Computed values

crystal  space group  theory  remark  enthalpy of formation [eV per atom]  experiment
Bi1 Sb1 Te3  Cm  r2SCAN+rVV10  doubtful: it includes the strain energy of another functional's geometry  -0.13  -
Bi1 Na1 S2  P4/mmm  PBE  -  -0.66  -
Cs1 F1 N2 W1  P4/mmm  r2SCAN  -  -0.73  -
C1 Ge8 Si7  Cm  PBE+D3  doubtful: it includes the strain energy of another functional's geometry  0.15  -
Li1 Mg2 Pt1  Fm$\bar{3}$m  PET-OMAD-S (machine-learned potential)  -  -0.60  -
Ni3 Pt1 Si8  R$\bar{3}$m  LAK  doubtful: it includes the strain energy of another functional's geometry  -0.20  -
C1 N3 Nb1 Ta3  Cm  r2SCAN  -  -0.73  -
Nb1 Te4 W1  P$\bar{6}$m2  SevenNet-l3i5 (machine-learned potential)  doubtful: it includes the strain energy of another functional's geometry  -0.26  -
Ba1 Ge6 N8  Imm2  PET-MAD-S 1.6 (machine-learned potential)  -  -0.39  -
ordered BaZr$_{0.5}$Ti$_{0.5}$O$_{3}$  Amm2  PBE  -  -3.22  -
Ge7Si3  R3m  PBE  doubtful: it includes the strain energy of another functional's geometry  0.03  -
perovskite YGaO3  Pnma  PBEsol  -  -2.85  -
Bi2FeGaO6  R3  PBE  -  -1.34  -
Mo1 P3 Ta1 W1  Amm2  PBEsol  -  -0.75  -
ordered Hf$_{0.5}$Zr$_{0.5}$S$_{2}$  Pmmn  PBE  doubtful: it includes the strain energy of another functional's geometry  -1.37  -
2H-Si$_{0.5}$Ge$_{0.5}$  -  SCAN  -  0.05  -
In3Sn  Cm  BLYP  -  0.05  -
HfTaNb2Si4  Pmmm  RPBE  doubtful: it includes the strain energy of another functional's geometry  -0.32  -
Mo5B6  Cmmm  SevenNet-0 (machine-learned potential)  -  -0.56  -
Bi2 Ge1 Sb2 Te7  P$\bar{3}$m1  rev-vdW-DF2  -  -0.16  -
Hg5SSe2Te2  R3m  PBE  doubtful: it includes the strain energy of another functional's geometry  -0.13  -
SnTa2CGe2  I-4m2  PBE  doubtful: it includes the strain energy of another functional's geometry  0.27  -
Ta2WGe6  C222  PBE  -  -0.09  -
ordered Zr$_{0.5}$Ti$_{0.5}$Si$_{0.5}$Ge$_{0.5}$  Pm  PBE  doubtful: it includes the strain energy of another functional's geometry  -0.73  -
C3 Ge1 Si2  P3m1  PBE  doubtful: it includes the strain energy of another functional's geometry  0.89  -
YLuAl2O6  P-3m1  LAK  doubtful: it includes the strain energy of another functional's geometry  -3.62  -
WPtSe2Te2  P2/m  optB88-vdW  -  -0.09  -
Ge1 Ti1 Y1  P4/nmm  PBEsol  -  -0.76  -
Ba3 O6 W1  R$\bar{3}$  PBEsol  -  -2.69  -
As2 Ga6 P1 Sb3  Pm  PET-MAD-S 1.6 (machine-learned potential)  -  -0.32  -
ordered Hf$_{0.5}$Ti$_{0.5}$O$_{2}$  R$\bar{3}$m  r2SCAN  -  -3.45  HfTiO4 (orthorhombic alpha-PbO2 type, disordered, Pbcn): formation enthalpy -2034 kJ/mol (powder, 298 K, oxide-melt solution calorimetry with tabulated oxide enthalpies)
Nb3 O8 W1  Immm  PBE  doubtful: it includes the strain energy of another functional's geometry  -2.31  -